Simulation summary

| Crystal | Space group | System | Theory | Remark | V/N [Å³/atom] | experiment |
|---|---|---|---|---|---|---|
| Al2Cu | Immm | - | PBE+D3(BJ) | - | 14.1 | Al2Cu (I4/mcm): volume 14.96 Å³/atom (diffraction) |
| Ga3AsSb2 | P3m1, no. 156 | - | revPBE | - | 29.2 | - |
| PtS2 | P-3m1, no. 164 | - | PBE+D3(BJ) | - | 17.3 | volume 18.26 Å³/atom (diffraction) |
| AlB2-type MgB2 | P6/mmm | - | DFT-r2SCAN | - | 9.5 | volume 9.68 Å³/atom (diffraction) |
| Ba2ZrTiO6 | Fm-3m | - | SevenNet-l3i5 (machine-learned potential) | - | 14.2 | - |
| Ga6AlP2As5 | Cm, no. 8 | uniaxial strain ε = -0.5% along [100] | GFN1-xTB (tight binding) | - | 23.2 | - |
| Y11OsFe3 | Fm-3m | - | DFT-PBE | - | 25.3 | - |
| ordered Ge0.5Si0.5O2 | P21212, no. 18 | +2.4% equibiaxial strain in (100) | PET-OMAD-S (machine-learned potential) | - | 8.7 | - |
| Mn2FeCo3Ni6 | Pmm2, no. 25 | -0.8% equibiaxial strain in (001) | DFT-PBE | - | 11.1 | - |
| ScAlO3 | R32 | - | MACE-MPA-0+D3(BJ) (machine-learned potential) | - | 10.1 | ScAlO3 (Pnma): volume 9.30 Å³/atom (283 K, diffraction) |
| IrCo2Al | P4/mmm, no. 123 | - | DFT-PBE | - | 12.3 | - |
| ordered RuCl1.5Br1.5 | Amm2, no. 38 | uniaxial strain ε = +3% along [100] | rev-vdW-DF2 | - | 24.5 | - |
| ordered Sn0.5Ge0.5O2 | P21/c, no. 14 | +1.6% equibiaxial strain in (001) | DFT-PBEsol | - | 10.1 | - |
| Zr4TiO10 | Immm | - | SevenNet-l3i5 (machine-learned potential) | - | 11.0 | - |
| FePt2Li | P4/mmm, no. 123 | - | DFT-PBE | not the ground state | 13.8 | - |
| In3AlP2Bi2 | R3m | - | DFT-PBEsol | - | 29.7 | - |
| Nb3MoO8 | C222, no. 21 | uniaxial strain ε = +0.75% along [001] | DFT-PBEsol | - | 11.5 | - |
| quartz-type GeO2 | - | - | rigid-ion Morse (force field) | - | 16.6 | volume 13.54 Å³/atom (298 K, diffraction) |
| Bi2RuFeO6 | R3, no. 146 | +1% equibiaxial strain in (0001) | DFT-PBEsol | - | 12.1 | - |
| ordered Sn0.5Si0.5O2 | Cmmm, no. 65 | - | SevenNet-0 (machine-learned potential) | - | 10.2 | - |
| ordered In0.75Ga0.25Se0.5S0.5 | R3m, no. 160 | -0.5% equibiaxial strain in (0001) | PBE+D3(BJ) | - | 26.3 | - |
| CuGa5Se8 | P-42m, no. 111 | - | PET-OMat-S+D3(BJ) (machine-learned potential) | - | 23.4 | - |
| rock salt TiC | - | at p = 4 GPa | GFN1-xTB (tight binding) | - | 9.7 | TiC (Fm-3m) at ambient pressure: volume 10.13 Å³/atom (diffraction) |
| In6P5As | C222, no. 21 | -2.4% equibiaxial strain in (001) | DFT-r2SCAN | - | 25.6 | - |
| Na4BaCS | P-6m2, no. 187 | - | SevenNet-l3i5 (machine-learned potential) | - | 25.5 | - |
| NbPtS4 | C2/m, no. 12 | at p = 1.5 GPa | PBE+D3(BJ) | - | 18.2 | - |
| MgCaF4 | Cmmm, no. 65 | - | DFT-PBE | - | 13.8 | - |
| MgCdZnS3 | P3m1, no. 156 | - | DFT-PBEsol | - | 22.2 | - |
| CsCl-type CsI | - | - | DFT-r2SCAN | - | 49.1 | volume 47.62 Å³/atom (diffraction) |
| ordered Cd0.5Zn0.5Te | P3m1, no. 156 | - | DFT-PBEsol | - | 31.0 | - |
| NaFeSn2O6 | C2/c, no. 15 | +1.6% equibiaxial strain in (001) | DFT-PBEsol | not the ground state | 14.1 | - |
| Th2CeO6 | Immm | +0.8% uniaxial strain along [001] | DFT-r2SCAN | - | 14.3 | - |